## Zr5Sn3 (P63/mcm)
DFT-PBE results
V/N: 23 Å³/atom

## VSi2O6 (P42/mnm)
DFT-PBE results
V/N: 9 Å³/atom

## K3CuFe2O5 (P1)
r2SCAN+rVV10 results
V/N: 16 Å³/atom

## Tm2PtCu3 (R-3m)
DFT-r2SCAN results
V/N: 17 Å³/atom

## Cr2GaN MAX phase
DFT-r2SCAN results
V/N: 12 Å³/atom

## NpOsB4 (Pbam)
DFT-r2SCAN results
V/N: 10 Å³/atom

## ordered GeSe0.5S0.5 (P21/m)
DFT-r2SCAN results
V/N: 23 Å³/atom

## RbLiY2Se4 (R-3m)
r2SCAN+rVV10 results
V/N: 26 Å³/atom

## PdTeI (P42/mmc)
rev-vdW-DF2 results
V/N: 29 Å³/atom

## Ba4CdZnP4 (I222)
r2SCAN+rVV10 results
V/N: 29 Å³/atom

## Lu4Ta3Os9 (Pm-3m)
DFT-r2SCAN results
V/N: 17 Å³/atom

## Tm2Ni9Be8 (R-3m)
DFT-PBE results
V/N: 11 Å³/atom

## Mn2UO6 (C2/m)
r2SCAN+U results
V/N: 12 Å³/atom

## TlMnS2 (C2/m)
DFT-r2SCAN results
V/N: 26 Å³/atom

## Nb2MnCo2Ga (R-3m)
DFT-r2SCAN results
V/N: 14 Å³/atom

## NaAgZr2F11 (C2/m)
DFT-r2SCAN results
V/N: 15 Å³/atom
experimental value: NaAgZr2F11 (P-1): volume = 14.99 Å³/atom (diffraction)

## FeClF2 (P42/mnm)
DFT-r2SCAN results
V/N: 15 Å³/atom

## indium(III) fluoride (InF3) (R-3c)
DFT-PBE results
V/N: 16 Å³/atom
experimental value: volume = 15.19 Å³/atom (diffraction)

## Rb3KNa2P2 (P-4m2)
r2SCAN+rVV10 results
V/N: 28 Å³/atom

## Heusler GdPd2Sb
DFT-r2SCAN results
V/N: 20 Å³/atom

## Na5GaO4 (Pmmn)
DFT-r2SCAN results
V/N: 14 Å³/atom
experimental value: Na5GaO4 (Pbca): volume = 13.79 Å³/atom (diffraction)

## LiSnF3 (R3m)
HSE06+D3 results
V/N: 13 Å³/atom

## KCuZrS3 (Cmcm)
DFT-r2SCAN results
V/N: 22 Å³/atom

## YMnIn (P3m1)
DFT-r2SCAN results
V/N: 23 Å³/atom

## W2BeB2 (Cmmm)
DFT-r2SCAN results
V/N: 10 Å³/atom

## Li2CeP2 (P-3m1)
DFT-r2SCAN results
V/N: 20 Å³/atom

## LuCuTe2 (P3m1)
r2SCAN+D4 results
V/N: 27 Å³/atom

## LiBiNi2O6 (R3)
DFT-r2SCAN results
V/N: 10 Å³/atom

## boron trioxide (B2O3) (P212121)
DFT-r2SCAN results
V/N: 11 Å³/atom
experimental value: B2O3 (P3121): volume = 9.05 Å³/atom (diffraction)

## lithium gallium sulfide (LiGaS2) (Pmc21)
vdW-DF3-opt2 results
V/N: 20 Å³/atom
experimental value: LiGaS2 (Pna21): volume = 19.90 Å³/atom (diffraction)

## Ti3IrH4 (R32)
DFT-r2SCAN results
V/N: 9 Å³/atom

## Li3Ca2Mg (P63/mmc)
DFT-PBE results
V/N: 28 Å³/atom